[revTPSS] antifluorite K₂Se (space group Fm3̄m, cubic): cell volume per atom = 38.5 Å³/atom; vs experiment: volume = 37.69 Å³/atom (diffraction)